Calculated properties

compound, space group, system, theory, remark, result, experiment
alpha-ThSi2-type LaSi2, -, -, GGA-PBEsol, -, density of states within about 0.2 eV of the Fermi energy 0.515 states/eV per atom, -
trigonal LiBSe2, P3m1, "(11-20) facet, t_film = 5.3 Å", GGA-PBE, -, E_vac − E_CBM 3.98 eV, -
rhombohedral GeCr2SiTe6, R3, -, r²SCAN+rVV10, -, maximum atom-resolved spin moment 3.244 μB, -
orthorhombic LiMnAsO4, Pnma, -, GGA-PBE, not the ground state; doubtful, mean nearest-neighbour distance 1.844 angstrom, -
tetragonal HfTiO4, P-421m, -, AM05, doubtful: it includes the strain energy of another functional's geometry, E_form -3.32 eV/atom, "HfTiO4 (orthorhombic alpha-PbO2 type, disordered, Pbcn): formation enthalpy = -2034 kJ/mol (powder, 298 K, oxide-melt solution calorimetry with tabulated oxide enthalpies)"
Zr2CSn MAX phase, -, "(11-20) facet, t_film = 6.8 Å", GGA-PBE, -, work function Φ 3.29 eV, -
ZrPtS2Se2, -, "substitutional I on the S site (next to 1 Pt and 2 Zr) in a sheet, with 25% iodine", GGA-PBEsol, doubtful, work function Φ 5.26 eV, -
monoclinic In2Al2P3As, Cm, -, r²SCAN, -, ω_max(Γ) of the simulation cell 429.4 cm⁻¹, -